First-principles data

Ge1 O4 Si1 in No. 113, (100) biaxial strain, ε = -0.8% by HSE06@PBE => calculated smallest direct gap 5.129 eV
Cu1 Na1 Se1 in No. 67, (001) biaxial strain, ε = +2% by HSE06 => calculated smallest direct gap 3.412 eV, median energy of the optical transitions 6.028 eV
Ag2 S1 Se3 Si1 Zn1 in No. 8, (001) plane strained biaxially by +2.4%, remaining dimensions unchanged by evGW0@r²SCAN => calculated band gap 1.78 eV
Na2MgH4 in I4/mmm by LDA => electron effective mass 0.56 electron masses
S2 Sb1 in No. 12, C2/m symmetry prior to optimization by rev-vdW-DF2 => volume 23.4 Å³ per atom
TaI3Br in C2/m by rVV10 (remark: without LO-TO splitting) => highest zone-center phonon 224 cm⁻¹
high-temperature hexagonal BaAl2O4, (0001) biaxial strain, ε = -1.2% by MACE-MPA-0 (machine-learned potential) => energy relative to the unstrained cell 2.580 meV/atom, mean in-plane stress, positive in tension -2.261 GPa
K4Li2AlGaP4 in I222, at 6 GPa by r2SCAN => hole mass (harmonic mean over directions) 0.909 m_e
PtTe2 in P-3m1, -2% biaxial strain in the (0001) plane by PET-OMat-S (machine-learned potential) => volume 25.9 Å³ per atom; vs observed: unstrained PtTe2 (P-3m1): volume 24.43 Å³/atom (diffraction)
Bi1 Pd4 Sb1 Sn2 in No. 22 by HSE06 => calculated band gap 0.00 eV
Mg2LaTaO6 in R-3 by AM05 => electron effective mass 1.39 electron masses
In4P2AsSb in P3m1 by optPBE-vdW => bulk modulus 47 GPa
Cr1 Cu3 in No. 59, (001) biaxial strain, ε = -1% by PET-OMat-S (machine-learned potential) => energy relative to the unstrained cell 1.598 meV/atom, mean in-plane stress, positive in tension -2.032 GPa
KCoSe2 in C2/c by PBEsol (remark: not the ground state) => volume 23.9 Å³ per atom
Au3 Co3 Sn2 in No. 115 by HSE06 (remark: doubtful: it includes the strain energy of another functional's geometry) => formation energy 0.05 eV per atom
Pt2 Se3 in No. 63 by LDA (remark: doubtful: it includes the strain energy of another functional's geometry) => formation energy -0.19 eV per atom
cubic GeTe, external pressure of 4 GPa by PBEsol0 (remark: doubtful) => calculated smallest direct gap 0.823 eV
YLuC3N6 in Cm by r2SCAN => calculated band gap 2.77 eV
Ni7Sn in P-6m2 by r2SCAN => magnetic moment 0.45 μB per atom
F2 H1 K1 in No. 194, lattice parameters set to TlHF2 values by SevenNet-0 (machine-learned potential) => bulk modulus 10 GPa; vs observed: unstrained F2 H1 K1 (I4/mcm): bulk modulus 25.1 GPa (powder)
La2Zr2O7 in C2/m, +3% biaxial strain in the (001) plane, other dimensions held by PBEsol => energy relative to the unstrained cell 24.28 meV/atom, mean in-plane stress, positive in tension 7.043 GPa
As2 F6 H8 Ti1 in No. 164 by SG4 => calculated band gap 4.98 eV
Ag2 Rb2 Se4 Sn1 in No. 21 by PET-MAD-S 1.6 (machine-learned potential) (remark: without LO-TO splitting) => highest zone-center phonon 228 cm⁻¹
Co1 Cu11 in No. 12, (010) plane strained biaxially by +4.5%, remaining dimensions unchanged by SevenNet-0 (machine-learned potential) => energy relative to the unstrained cell 39.21 meV/atom, mean in-plane stress, positive in tension 10.43 GPa
Ba1 In4 Ir1 Rh2 in No. 166 by PET-OMAD-S (machine-learned potential) => bulk modulus 71 GPa
Sc3MnPd4 in P4/mmm by MACE-MPA-0 (machine-learned potential) => volume 17.5 Å³ per atom
Ag3 Hf1 Ti1 in No. 99, lattice parameters set to HfTiCu3 values by PBEsol => calculated band gap 0.00 eV
Ir2CoPt in P4mm, spins 90° spiral by HSE06 (remark: doubtful) => energy relative to the parallel start 17.95 meV per Co atom
Cl6 In1 Lu1 in No. 15 by MACE-MPA-0+D3(BJ) (machine-learned potential) => volume 27.7 Å³ per atom
Ca1 Cu1 Mg5 Zn1 in No. 12 by BEEF-vdW (remark: doubtful: it includes the strain energy of another functional's geometry) => energy relative to the Imm2 order 1.182 meV/atom
HgO in P3221, +0.75% biaxial strain in the (10-10) plane by r²SCAN+D3(BJ) => energy relative to the unstrained cell 0.265 meV/atom, mean in-plane stress, positive in tension 0.508 GPa
Cu5 Ir1 in No. 65 by vdW-DF (remark: doubtful: it includes the strain energy of another functional's geometry) => formation energy 0.12 eV per atom